formula  space group  system  observed  method  remark  V/N [A^3/atom]
Zn2CdS3  Cmc21  -  -  Stillinger-Weber (force field)  -  21.4
TiO2  #180  initial structure: P3221  TiO2 (P42/mnm): volume = 10.39 Å³/atom (diffraction)  r²SCAN  -  19.8
Ti4Si3Ge  #10  -  -  PBEsol  -  14.6
CdAc2O4  #139  -  -  r²SCAN  -  16.9
Hg4P2BrCl  #82  -  -  PBEsol  -  29.0
Sc3CuZn2CdSi2  #38  -  -  r²SCAN  -  17.0
CH4N2Se  #129  -  -  LDA  doubtful: it relaxed to a cell whose proportions differ from the given one's by over 8%  10.6
Cs2TiF2I4  #12  -  -  r²SCAN  -  39.7
LiH3NBr  #4  -  -  PBEsol  -  13.0
La4NiPdSn8  #8  -  -  r²SCAN  -  26.9
In6GaN7  #146  uniaxial strain ε = -1.2% along [1-100]  -  GFN1-xTB (tight binding)  -  16.5
KNaSr2Cl6  #146  ε_biax = -2.4% in the (10-10) plane  -  PET-OMAD-S (machine-learned potential)  -  29.7
CuInTe2  R3m  -  CuInTe2 (I-42d): volume = 29.33 Å³/atom (diffraction)  r²SCAN  -  30.3
scheelite-type PbWO4  I41/a  -0.5% uniaxial strain along [001]  unstrained PbWO4 (I41/a): volume = 14.99 Å³/atom (290 K, diffraction)  SevenNet-l3i5 (machine-learned potential)  -  15.7
Al7P2AsSb4  #160  -  -  PBEsol  -  25.7
Ti3Nb2Cr2  #12  -  -  r²SCAN  -  15.5
NaRuO3  R-3m  -  -  r²SCAN  -  12.7
CsCoCl3  #194  -  volume = 27.09 Å³/atom (diffraction)  PET-OMat-S (machine-learned potential)  -  28.5
Cu2ZnGeTe3Se  #8  Cm-ordered, unlike-pair fraction 50%  -  PBEsol  -  25.3
Cu2BiScSe4  #25  -  -  PET-OMat-S+D3(BJ) (machine-learned potential)  -  25.4
Mo2TiVO8  Cmmm  -  -  HSE06  not the ground state  10.5
Cr3S4  R-3  at 2 GPa  Cr3S4 (C2/m) at ambient pressure: volume = 15.71 Å³/atom (diffraction)  r²SCAN  -  15.7
Cd3Hg2Se4Te  Imm2  -  -  PBE0-1/3  -  30.0
LaNbO4  #141  -  LaNbO4 (C2/c): volume = 13.85 Å³/atom (diffraction)  SCAN  -  16.3